We ran PET-MAD-S 1.6 (machine-learned potential) on WRuC in R3m and found that its incompressibility is 324 GPa. We ran PET-OMat-S (machine-learned potential) on vanadium hafnium niobium oxide (VHf2NbO8) in Cmm2, no. 35 and found that its incompressibility is 201 GPa. We ran r2SCAN+rVV10 on Ga3PAs2 in I-4m2, no. 119 and found that its incompressibility is 79 GPa. When InGaN2 in P-4m2 is calculated with GFN1-xTB (tight binding), the incompressibility is 87 GPa. When zincblende gallium arsenide is calculated with BLYP, the incompressibility is 52 GPa. Experimentally, it has a bulk modulus of 75 GPa (cubic). We ran PET-OMat-S (machine-learned potential) on Hg5S4Se in Cm, no. 8 and found that its incompressibility is 47 GPa. We ran PET-OMAD-S (machine-learned potential) on Al3PAs2 in P3m1, no. 156 and found that its incompressibility is 72 GPa. We ran DFT (PBE) on Zn2HfGeO6 in R3 and found that its incompressibility is 186 GPa. We ran RPBE on NbN (niobium nitride) in Fm-3m, no. 225 and found that its incompressibility is 296 GPa. Experimentally, it has a bulk modulus of 292 GPa (single crystal, from measured single-crystal elastic constants). When intermetallic HfAg3 in Pm-3m, no. 221 (cell parameters taken from HfRh3) is calculated with DFT (PBE), the incompressibility is 270 GPa. We ran PET-OMat-S (machine-learned potential) on ZnSiN2 in R-3m and found that its incompressibility is 221 GPa. When strontium calcium titanium oxide (SrCaTi2O6) in P4/mmm, no. 123 is calculated with SevenNet-0 (machine-learned potential), the incompressibility is 172 GPa. When awaruite (FeNi3) is calculated with optB86b-vdW, the incompressibility is 209 GPa. When Zr4SiC in Imma, no. 74 is calculated with PET-OMAD-S (machine-learned potential), the incompressibility is 81 GPa. When Cs2Ge2Cl3Br3 in Cm, no. 8 is calculated with DFT-LDA, the incompressibility is 24 GPa. We ran MACE-MPA-0 (machine-learned potential) on intermetallic NaSn3 in Pm-3m, no. 221 (cell parameters taken from NaPb3) and found that its incompressibility is 21 GPa. When wurtzite CdTe in P63mc is calculated with revPBE, the incompressibility is 32 GPa. When CdTe (F-43m) is measured, the bulk modulus is 43.7 GPa. When fluorite-type CoSi2 in Fm-3m is calculated with SevenNet-l3i5 (machine-learned potential), the incompressibility is 182 GPa. In experiments on CoSi2 (Fm-3m), the bulk modulus is 158 GPa (298 K, 660 Å film on Si(100), from fitted C11 and C12, Brillouin scattering). We ran MACE-MPA-0 (machine-learned potential) on magnesium zinc tungsten oxide (MgZnW2O8) in P2, no. 3 and found that its incompressibility is 131 GPa. We ran SevenNet-l3i5 (machine-learned potential) on NbVCo3Cu3 in P-4m2 and found that its incompressibility is 216 GPa. When AlNO4 in P21, no. 4 is calculated with DFT (PBEsol), the incompressibility is 48 GPa. We ran SevenNet-0 (machine-learned potential) on Cr4Nb4CN3 in Amm2, no. 38 and found that its incompressibility is 275 GPa. We ran PET-MAD-S 1.6 (machine-learned potential) on intermetallic SrMg2In in P4/mmm, no. 123 (remark: doubtful: it relaxed to a cell whose proportions differ from the given one's by over 8%) and found that its incompressibility is 30 GPa. When sodium gold oxide (NaAuO) in Cmme, no. 67 is calculated with MACE-MPA-0 (machine-learned potential), the incompressibility is 34 GPa.